Calculated properties

ZnCd3Se2Te2 (space group P3m1) was studied in SevenNet-0 (machine-learned potential), where its elastic constant C44 equals 10.37 GPa, its Poisson's ratio (Hill average) equals 0.368, its longitudinal speed of sound in a polycrystal equals 3.186 km/s, its transverse speed of sound in a polycrystal equals 1.456 km/s and its elastic Debye temperature equals 154.8 K.

CdHgSeTe (space group P3m1) was studied in MACE-MPA-0 (machine-learned potential), where its elastic constant C44 equals 10.93 GPa, its Poisson's ratio (Hill average) equals 0.343, its longitudinal speed of sound in a polycrystal equals 2.882 km/s, its transverse speed of sound in a polycrystal equals 1.410 km/s and its elastic Debye temperature equals 145.9 K.

Na2Pt intermetallic (space group P63/mmc) was studied in PBEsol, where its elastic constant C44 equals 6.00 GPa, its Poisson's ratio (Hill average) equals 0.357, its longitudinal speed of sound in a polycrystal equals 2.711 km/s, its transverse speed of sound in a polycrystal equals 1.277 km/s and its elastic Debye temperature equals 156.1 K.

the yttrium scandium indium nitride YSc2InN4 (space group I4/mmm) was studied in PET-MAD-S 1.6 (machine-learned potential), where its elastic constant C44 equals 127.3 GPa.

nickelous oxide (space group R-3m) was studied in PBEsol, where its elastic constant C44 equals 104.0 GPa, its largest spin moment on one atom equals 1.264 μB, its Poisson's ratio (Hill average) equals 0.346, its longitudinal speed of sound in a polycrystal equals 6.788 km/s, its transverse speed of sound in a polycrystal equals 3.297 km/s and its elastic Debye temperature equals 535.5 K. In the lab, it shows an ordered moment of 1.8 μB (NaCl type, rhombohedrally distorted, for Ni), a Poisson's ratio of 0.28 (single crystal, 298 K, Voigt-Reuss-Hill average of measured pseudocubic elastic constants), a longitudinal speed of sound of 6.58 km/s (trigonal, single crystal, 296 K, Hill average from single-crystal constants, ultrasonic pulse), a transverse speed of sound of 3.614 km/s (trigonal, single crystal, 300 K, Hill average from single-crystal constants, ultrasonic pulse) and a Debye temperature of 571.8 K (trigonal, single crystal, 300 K, from elastic constants, ultrasonic pulse).

the magnesium cadmium telluride MgCdTe2 (space group I-42d) was studied in MACE-MPA-0 (machine-learned potential), where its elastic constant C44 equals 17.30 GPa.

Within PBE, Pb6Se5Te (space group P3m1) is found to have an elastic constant C44 of 10.08 GPa.

hexagonal-diamond germanium (space group P63/mmc) was studied in LDA, where its elastic constant C44 equals 43.65 GPa.

PbSi2N4 (space group I-42d) was studied in SevenNet-0 (machine-learned potential), where its elastic constant C44 equals 85.59 GPa, its Poisson's ratio (Hill average) equals 0.334, its longitudinal speed of sound in a polycrystal equals 6.043 km/s, its transverse speed of sound in a polycrystal equals 3.017 km/s and its elastic Debye temperature equals 437.6 K.

GeSSe (space group P3m1) (fixed SnSSe cell) was studied in PBE+D3(BJ), where its elastic constant C44 equals 8.32 GPa.

Within PBEsol, LiAg2Sn (space group Fm-3m) (on the lattice of LiPd2Sn) is found to have an elastic constant C44 of 68.35 GPa and a Poisson's ratio (Hill average) of 0.404.

rock-salt zirconium(III) nitride was studied in PW91, where its elastic constant C44 equals 120.4 GPa, its Poisson's ratio (Hill average) equals 0.249, its longitudinal speed of sound in a polycrystal equals 7.933 km/s, its transverse speed of sound in a polycrystal equals 4.583 km/s and its elastic Debye temperature equals 659.4 K. Experiment gives it a C44 of 138 GPa (295 K, neutron scattering), a Poisson's ratio of 0.25 and a Debye temperature of 515 K (calorimetric).

Within PBE, palladium is found to have an elastic constant C44 of 65.32 GPa, a Poisson's ratio (Hill average) of 0.381, a longitudinal speed of sound in a polycrystal of 4.474 km/s, a transverse speed of sound in a polycrystal of 1.961 km/s and an elastic Debye temperature of 265.3 K. When it is measured, the C44 is 71.7 GPa (at room temperature, on a single crystal), the Poisson's ratio is 0.39 (296 K, annealed), the longitudinal speed of sound is 4372 m/s (polycrystal, 293 K), the transverse speed of sound is 2.005 km/s (cubic, 0 K) and the Debye temperature is 275 K (fcc, 298 K, calorimetric).

NbMoCN (space group P3m1) was studied in MACE-MPA-0 (machine-learned potential), where its elastic constant C44 equals 117.5 GPa, its Poisson's ratio (Hill average) equals 0.329, its longitudinal speed of sound in a polycrystal equals 7.776 km/s, its transverse speed of sound in a polycrystal equals 3.928 km/s and its elastic Debye temperature equals 593.5 K.

NbCoAl2 intermetallic (space group I-4m2) was studied in PET-OMat-S (machine-learned potential), where its elastic constant C44 equals 38.41 GPa, its Poisson's ratio (Hill average) equals 0.372, its longitudinal speed of sound in a polycrystal equals 5.827 km/s, its transverse speed of sound in a polycrystal equals 2.632 km/s and its elastic Debye temperature equals 361.1 K.

Within LDA, NbPt3 intermetallic (space group Pm-3m) is found to have an elastic constant C44 of 104.3 GPa, a Poisson's ratio (Hill average) of 0.355, a longitudinal speed of sound in a polycrystal of 4.760 km/s, a transverse speed of sound in a polycrystal of 2.254 km/s and an elastic Debye temperature of 305.2 K.

Within PET-OMAD-S (machine-learned potential), K4PCl (space group R-3m) is found to have an elastic constant C44 of 6.71 GPa.

PbSiGe2 (space group P-4m2) was studied in MACE-MPA-0 (machine-learned potential), where its elastic constant C44 equals 19.69 GPa, its Poisson's ratio (Hill average) equals 0.327, its longitudinal speed of sound in a polycrystal equals 3.249 km/s, its transverse speed of sound in a polycrystal equals 1.647 km/s and its elastic Debye temperature equals 185.1 K.

W4Ti intermetallic (space group R-3m) was studied in PET-OMAD-S (machine-learned potential), where its elastic constant C44 equals 92.75 GPa, its Poisson's ratio (Hill average) equals 0.335, its longitudinal speed of sound in a polycrystal equals 4.735 km/s, its transverse speed of sound in a polycrystal equals 2.360 km/s and its elastic Debye temperature equals 315.5 K.

Within PET-MAD-S 1.6 (machine-learned potential), Cd5S4Te (space group R-3m) is found to have an elastic constant C44 of 33.06 GPa.

TaWTiN3 (space group P-6) was studied in MACE-MPA-0 (machine-learned potential), where its elastic constant C44 equals 93.16 GPa, its Poisson's ratio (Hill average) equals 0.396, its longitudinal speed of sound in a polycrystal equals 5.656 km/s, its transverse speed of sound in a polycrystal equals 2.346 km/s and its elastic Debye temperature equals 359.2 K.

iridium was studied in r²SCAN, where its elastic constant C44 equals 266.2 GPa. When it is measured, the C44 is 270 GPa (0 K).

Within MACE-MPA-0 (machine-learned potential), NiAs-type PtSb (space group P63/mmc) is found to have an elastic constant C44 of 23.54 GPa, a Poisson's ratio (Hill average) of 0.382, a longitudinal speed of sound in a polycrystal of 3.631 km/s, a transverse speed of sound in a polycrystal of 1.589 km/s and an elastic Debye temperature of 192.2 K.

the hafnium zirconium oxide HfZr4O10 (space group R-3m) was studied in MACE-MPA-0 (machine-learned potential), where its elastic constant C44 equals 157.4 GPa.